NiCoZr4 (I422, no. 97) / DFT-r2SCAN / density of states within about 0.2 eV of the Fermi level 1.134 states/eV per atom
chalcopyrite GaAgS2 / PET-OMAD-S (machine-learned potential) / volume 21.0 Å³/atom; vs observed: volume = 21.30 Å³/atom (diffraction)
MnAl2Ge, (001) film, about 8 Å thick (on the ordered crystal's own axes) / BEEF-vdW (remark: doubtful) / spin polarisation near the Fermi level -55.06 %
W5Mo7 (P2/m), neutral W-on-Mo antisite (site 4 of 4), 24-atom cell, Mo-rich / DFT-r2SCAN / formation energy 0.01 eV